Within r²SCAN, Au2HfAl intermetallic [Fm-3m] is found to have a cell volume per atom of 17.8 Å³ per atom.

lithium azide [C2/m] was studied in rev-vdW-DF2, where its cell volume per atom equals 10.7 Å³ per atom.

rock-salt cerium monosulfide was studied in optB86b-vdW, where its cell volume per atom equals 22.6 Å³ per atom. Experimentally, it has a volume of 24.11 Å³/atom (diffraction).

Within AM05, D022 VPt3 is found to have a cell volume per atom of 14.3 Å³ per atom. Measurements on it find a volume of 14.58 Å³/atom (diffraction).

Within r2SCAN0, trigonal tellurium [P3_121] is found to have a cell volume per atom of 38.5 Å³ per atom. In experiments on Te (P3121), the volume is 33.77 Å³/atom (diffraction).

Within HSEsol, praseodymium calcium oxyborate [Cm] is found to have a cell volume per atom of 12.5 Å³ per atom. Experimentally, it has a volume of 13.05 Å³/atom (296 K, diffraction).

Within PBEsol, gamma-Si3N4 [Fd-3m] is found to have a cell volume per atom of 8.3 Å³ per atom. Measurements on Si3N4 (P63/m) find a volume of 10.39 Å³/atom (200 K, diffraction).

Within HSE06, cesium bismuth bromide perovskite is found to have a cell volume per atom of 41.1 Å³ per atom. In experiments on it, the volume is 38.79 Å³/atom (diffraction).

B33 ZrNi [Cmcm] was studied in r2SCAN0, where its cell volume per atom equals 16.3 Å³ per atom. In experiments on ZrNi (Cmcm), the volume is 16.65 Å³/atom (diffraction).

CsCl-type iron monoaluminide was studied in LAK, where its cell volume per atom equals 13.5 Å³ per atom. In experiments on it, the volume is 12.32 Å³/atom (diffraction).

Within r2SCANh, K2S [Fm-3m] is found to have a cell volume per atom of 33.9 Å³ per atom. In experiments on it, the volume is 33.65 Å³/atom (diffraction).

Within revPBE, B3 beryllium sulfide is found to have a cell volume per atom of 14.8 Å³ per atom.